Computed values

## Hf₂TiO₆ (I4/mmm)
SevenNet-0 (machine-learned potential) results
formation energy: -3.28 eV/atom

## Mn₃Ni₃SbP₂ (P6̄), -1.2% (0001) biaxial strain
MACE-MPA-0 (machine-learned potential) results
energy relative to the unstrained cell: 2.119 meV/atom
mean in-plane stress, positive in tension: -2.291 GPa

## cubic BaF₂
PBE results
bulk modulus: 54 GPa
measured: bulk modulus = 58.1 GPa (298 K, ultrasonic pulse superposition)

## MgCd₂NiO₄ (P3m1)
HSE06 results
net magnetic moment: 0.25 μB/atom

## SiO2 (C2), +1.5% biaxial strain in the (001) plane
non-SCC DFTB (tight binding) results
volume: 16.5 Å³/atom
measured: unstrained SiO2 (P3121): volume = 12.56 Å³/atom (diffraction)

## Sr₂ZrRuO₆ (C2/m), under uniaxial strain of -0.75% in the [100] direction
MACE-MPA-0 (machine-learned potential) results
energy relative to the unstrained cell: 0.382 meV/atom
uniaxial stress, positive in tension: -1.213 GPa

## Fe₂PCl, atomically thin sheet
HSE06 results
largest spin moment on one atom: 2.961 μB

## magnetite (Fe₃O₄) (Fd3̄m), +1.6% (001) biaxial strain
PBE results
net magnetic moment: 0.57 μB/atom
measured: unstrained Fe3O4 (spinel, Fd-3m): saturation moment per atom = 0.583 μB (natural magnetite)

## MgC₂ (I4/mmm)
PBEsol results
calculated band gap: 1.31 eV

## Sr₂NbTiO₆ (P4/mmm)
SevenNet-l3i5 (machine-learned potential) results
lowest optical phonon at the zone centre (negative if imaginary): 74.80 cm⁻¹

## Re₃B (Cmcm)
PBEsol results
density of states within about 0.2 eV of the Fermi level: 0.545 states/eV per atom

## ZrPtS₄ (P2/m), under uniaxial strain of +1% in the [010] direction
PET-OMAD-S+D3(BJ) (machine-learned potential) results
volume: 18.4 Å³/atom

## LiCaPb (P6̄m2)
r2SCAN results
density: 5.454 g/cm³
mean distance to the nearest neighbour: 3.006 Å
lattice constant a: 4.945 Å
lattice constant c: 10.97 Å
mean distance from the Pb site to its 3 nearest neighbours: 2.882 Å
measured: a = 4.933, c = 10.99 Å (293 K, diffraction)

## RbCd₄As₃ (R3̄m), +2% (0001) biaxial strain
PBE results
lattice constant a: 4.653 Å
lattice constant c: 37.08 Å
density: 5.446 g/cm³
mean distance to the nearest neighbour: 2.836 Å
shortest distance from As to its first shell of neighbours: 2.671 Å
longest distance from As to its first shell of neighbours: 3.197 Å
measured: unstrained RbCd4As3 (R-3m): a = 4.475, c = 36.946 Å (200 K, diffraction)

## MgZnO2 (Cm), +1.5% uniaxial strain along [100], other dimensions held
rigid-ion Morse (force field) results
energy relative to the unstrained cell: 1.355 meV/atom
uniaxial stress, positive in tension: 2.430 GPa

## Li₂ScTa (Pmm2), under uniaxial strain of +1.5% in the [100] direction
r2SCAN results
mean Fermi velocity: 3.592 10⁵ m/s

## TiNbSi₂ (Immm), -0.5% (001) biaxial strain
PBEsol results
lattice constant a: 3.519 Å
lattice constant b: 4.452 Å
lattice constant c: 7.544 Å
density: 5.534 g/cm³
mean distance to the nearest neighbour: 2.568 Å
shortest distance from Si to its first shell of neighbours: 2.556 Å

## CaHfCu₁₀ (P6/mmm)
vdW-DF2 results
density of states within about 0.4 eV of the Fermi level: 0.503 states/eV per atom

## HfSi₅N₈ (Pm)
PBE results
mean electron effective mass: 0.91 m_e

## AsTaO₄ (Cmmm)
PBEsol results
volume: 12.0 Å³/atom

## BaSrZrTiO₆ (F4̄3m), -2% (001) biaxial strain
r2SCAN results
density: 5.849 g/cm³
mean distance to the nearest neighbour: 2.135 Å
shortest distance from O to its first shell of neighbours: 1.930 Å
longest distance from O to its first shell of neighbours: 2.110 Å
strain normal to the (001) plane: 1.253 %

## MnCo₃ (P4/mmm)
revPBE results
volume: 11.9 Å³/atom

## TiTaNb₂Ir₈ (R3m)
PET-OMat-S (machine-learned potential) results
remark: without LO-TO splitting
highest zone-center phonon frequency: 277 cm-1

## Hg₄Sb (R3̄m)
PBEsol results
remark: doubtful
lattice constant c: 34.96 Å

## GeZr₂O₆ (I4/mmm), constrained to the NbZr₂O₆ lattice
PBEsol results
remark: doubtful
density of states within about 0.2 eV of the Fermi level: 0.024 states/eV per atom

## Si₂N₂O (Cmc2₁), -3.6% (010) biaxial strain
PET-OMAD-S+D3(BJ) (machine-learned potential) results
energy relative to the unstrained cell: 27.41 meV/atom
mean in-plane stress, positive in tension: -10.63 GPa

## ScInN₂ (C2/m), uniaxial ε_[001] = +1.6%, ε⊥ = 0
LDA results
hole mass (harmonic mean over directions): 0.533 m_e

## IrCu₃Al₈ (C222), -1.5% (010) biaxial strain
PBE results
remark: doubtful
energy relative to the unstrained cell: 4.842 meV/atom

## CdHgSSe (R3m), -1% (0001) biaxial strain
revPBE results
remark: without LO-TO splitting
highest zone-center phonon frequency: 258 cm-1

## Sr₂ZrVO₆ (P4/mmm), +4.5% (001) biaxial strain
PBE results
volume: 13.9 Å³/atom

## HfZr (P6̄m2)
LDA results
lowest optical phonon at the zone centre (negative if imaginary): 73.37 cm⁻¹

## zinc blende SnGe
PBE results
remark: doubtful: it includes the strain energy of another functional's geometry
energy relative to the P2 structure: -130.0 meV/atom